DFT results

formula; symmetry; system; method; volume [Å³/atom]; experiment
tetragonal MgAgP; P4/nmm, no. 129; -; HSE12; 18; -
cubic Sc5AgS8; F-43m, no. 216; -1% equibiaxial strain in (111); r2SCAN meta-GGA; 22; -
tetragonal CuGaCl4; I-4, no. 82; -; PBEsol+U; 25; CuGaCl4 (P-42c): volume 24.90 Å³/atom (288 K, diffraction)
monoclinic Ti4Mo3; Cm, no. 8; -2% equibiaxial strain in (010); r2SCAN meta-GGA; 16; -
hexagonal Bi2CuAgO4; P-6m2, no. 187; -; HSE06 hybrid DFT; 18; -
Cd4ZnHgSe5Te; Cm; -3% uniaxial strain along [001]; GGA-PBEsol; 28; -
monoclinic GeSSe; Pm, no. 6; -; r2SCAN+rVV10; 21; -
rhombohedral Rh4Sb4SeS3; R3, no. 146; -1.5% equibiaxial strain in (0001); r2SCAN meta-GGA; 19; -
rhombohedral LiSc2BiO6; R3, no. 146; -2.25% equibiaxial strain in (0001); BEEF-vdW; 12; -
W; Pm-3n; -; vdW-DF2; 17; volume 16.42 Å³/atom (diffraction)
rhombohedral MgMn2HfO6; R3, no. 146; -; r2SCAN meta-GGA; 11; -
corundum-type vanadium(III) oxide; -; +2% [11-20] uniaxial strain; SevenNet-0 (machine-learned potential); 11; unstrained V2O3 (R-3c): volume 9.88 Å³/atom (diffraction)
NaCl-type tin monosulfide; -; -; r2SCAN meta-GGA; 25; volume 24.39 Å³/atom (diffraction)
tetragonal MoWSi4; P4/nmm, no. 129; -; GGA-PBEsol; 13; -
orthorhombic Cu2ZrTe3; Imm2, no. 44; under 2 GPa pressure; HSE06 hybrid DFT; 28; -
Be2Si2P3As; P1; P1 order with 58% unlike pairs; GGA-PBEsol; 17; -
tetragonal Pt4Cu3Al; I4/mmm, no. 139; -; r2SCAN meta-GGA; 14; -
Sr4AuIn3; Pmm2; -; r2SCAN+rVV10; 33; -
tetragonal barium fluoride; P4/nmm, no. 129; -1% [110] uniaxial strain; HSE06 hybrid DFT; 18; unstrained BaF2 (Fm-3m): volume 19.86 Å³/atom (diffraction)
monoclinic C10H4Cl4N2O2; C2/c, no. 15; under 3 GPa pressure; DFT-LDA; 11; C10H4Cl4N2O2 (C2/c) at ambient pressure: volume 13.57 Å³/atom (173 K, diffraction)
KMg4PAs2; P4/mmm; at 4 GPa; GGA-PBEsol; 22; -
LaPtGaN; P4/nmm; -1.2% uniaxial strain along [100]; GGA-PBEsol; 17; -
NaFeCr2O8; C2/m; -; HSE06 hybrid DFT; 14; -
cubic Cs2NaZnF6; Fm-3m, no. 225; -1% equibiaxial strain in (111); r2SCAN meta-GGA; 16; -
B2 NiMn; Pm-3m, no. 221; +1% [001] uniaxial strain; r2SCAN meta-GGA; 12; unstrained NiMn (Pm-3m): volume 13.23 Å³/atom (diffraction)
SnBr2I2; C2/c; at 1 GPa; rev-vdW-DF2; 37; -
MoPdPt; Cmmm; -; DFT-LDA; 15; -
tetragonal Mn2Pd3; I4/mmm, no. 139; magnetic configuration: parallel; DFT-LDA; 14; -
tetragonal LuScSi; I4/mmm, no. 139; -; CHGNet 0.3.0 (machine-learned potential); 22; -
stannite Cu2MnSnS4; I-42m; -0.5% uniaxial strain along [001]; MACE-MPA-0 (machine-learned potential); 21; -
tetragonal In3GaSb4; I-42m, no. 121; -2% [110] uniaxial strain; r2SCAN meta-GGA; 33; -
CoPdNi4; Pm; -; GGA-PBEsol; 11; -